GW (G0W0 from PBE) predicts that monoclinic ordered Si0.5Ge0.5 (P2_1/m) has a theoretical minimum vertical band gap of 1.083 eV. PBE predicts that monoclinic AlGa5As6 (Cm) has a theoretical minimum vertical band gap of 0.385 eV. TPSS gives rhombohedral Lu2Se3 (R-3c) (remark: doubtful: the result may have an error that comes from the set-up or the analysis) a theoretical minimum vertical band gap of 2.111 eV. GW (G0W0 from PBE) predicts that tetragonal ordered Zr0.75Ti0.25O2 (P-4m2) has a theoretical minimum vertical band gap of 3.883 eV. PBE0@PBE predicts that monoclinic AlGaO3 (C2/m) ((001) plane strained biaxially by +1.5%, remaining dimensions unchanged) has a theoretical minimum vertical band gap of 5.723 eV. As measured, AlGaO3 (alloy, R-3c) has a band gap of 6.45 eV (film, XPS energy-loss onset). HSE06@PBE predicts that tetragonal ZnPbO2 (P4mm) has a theoretical minimum vertical band gap of 3.062 eV. PBE0@PBE gives trigonal Al2InSb3 (P3m1) a theoretical minimum vertical band gap of 1.756 eV. GLLB-SC predicts that rhombohedral AlGaInScO6 (R3) (under biaxial strain of -3% in the (0001) plane) has a theoretical minimum vertical band gap of 5.681 eV. r2SCAN gives monoclinic ZrHfSr2O6 (P2_1/c) ((001) plane strained biaxially by +2.4%, remaining dimensions unchanged) a theoretical minimum vertical band gap of 4.162 eV. HSE06@PBE predicts that hexagonal K4GeCS6 (P-62m) has a theoretical minimum vertical band gap of 3.034 eV. HSE06 predicts that orthorhombic Sc2LuN3 (Immm) (+2.4% uniaxial deformation along [001]) has a theoretical minimum vertical band gap of 1.729 eV. HSE06 gives a nanosheet of ordered Hf0.5Ti0.5S2 a theoretical minimum vertical band gap of 1.338 eV. HSE03 predicts that orthorhombic TiBaO3 (Amm2) (under biaxial strain of +0.5% in the (001) plane) has a theoretical minimum vertical band gap of 4.093 eV. As measured, unstrained TiBaO3 (P4mm) has a smallest direct gap of 3.05 eV (298 K, optical absorption). PBE gives NaY2CuS4 (Cmcm) (+0.75% uniaxial strain along [001]) a theoretical minimum vertical band gap of 0.995 eV. HSE06@PBE gives orthorhombic HfSi2O6 (C222) a theoretical minimum vertical band gap of 6.887 eV. GW (G0W0 from PBE) gives rhombohedral GaYN2 (R-3m) a theoretical minimum vertical band gap of 2.433 eV. PBEsol gives SnSi5C6 (P3m1) a theoretical minimum vertical band gap of 2.377 eV. rev-vdW-DF2 gives trigonal HfSSe (P3m1) (sheared by +2.4% between the [11-20] and [1-100] axes) (remark: doubtful: the gap is so narrow that the bands may be crossed or inverted) a theoretical minimum vertical band gap of 0.797 eV. AM05 predicts that M'-TaLuO4 (+1% uniaxial deformation along [010]) has a theoretical minimum vertical band gap of 4.357 eV. HSE06@PBE gives tetragonal Hf2CaBaO6 (P4/mmm) a theoretical minimum vertical band gap of 5.759 eV. PBE0@PBE predicts that monoclinic GeSn3S5Se3 (Pm) (under biaxial strain of +0.8% in the (001) plane) has a theoretical minimum vertical band gap of 1.946 eV. B3LYP predicts that marcasite-type FeSe2 (Pnnm) has a theoretical minimum vertical band gap of 2.507 eV. PBE0 predicts that Cd2PbSSe2 (I-4m2) has a theoretical minimum vertical band gap of 2.364 eV. HSE06@PBE predicts that monoclinic Ga3InP3As (Cm) has a theoretical minimum vertical band gap of 1.462 eV. HSE06 predicts that monoclinic ordered Sn0.0625Si0.25Ge0.6875 (Pm) (under biaxial strain of -1% in the (010) plane) has a theoretical minimum vertical band gap of 0.628 eV. rev-vdW-DF2 predicts that orthorhombic GeS (Pnma) ((100) plane strained biaxially by +3.6%, remaining dimensions unchanged) has a theoretical minimum vertical band gap of 1.498 eV. When unstrained GeS (Pnma) is measured, the smallest direct gap is 1.6 eV (single crystal, room-temperature absorption). PBE predicts that monoclinic Sb4N3F3 (C2/m) has a theoretical minimum vertical band gap of 0.327 eV. HSE06@PBE gives monoclinic ordered GeS0.125Se0.875 (Pm) (under biaxial strain of -1.5% in the (001) plane) a theoretical minimum vertical band gap of 0.854 eV. PBE+rVV10L predicts that trigonal Ge2Sc2Se5 (P-3m1) (in the Ge2Ga2Se5 lattice) has a theoretical minimum vertical band gap of 0.691 eV. GLLB-SC predicts that tetragonal HgCdBr2I2 (P-4m2) (-1% uniaxial deformation along [110]) has a theoretical minimum vertical band gap of 2.227 eV. RPBE predicts that HfWO5 (Pmn21) has a theoretical minimum vertical band gap of 0.950 eV. PBE predicts that rhombohedral SnLi8O6 (R-3) has a theoretical minimum vertical band gap of 4.039 eV.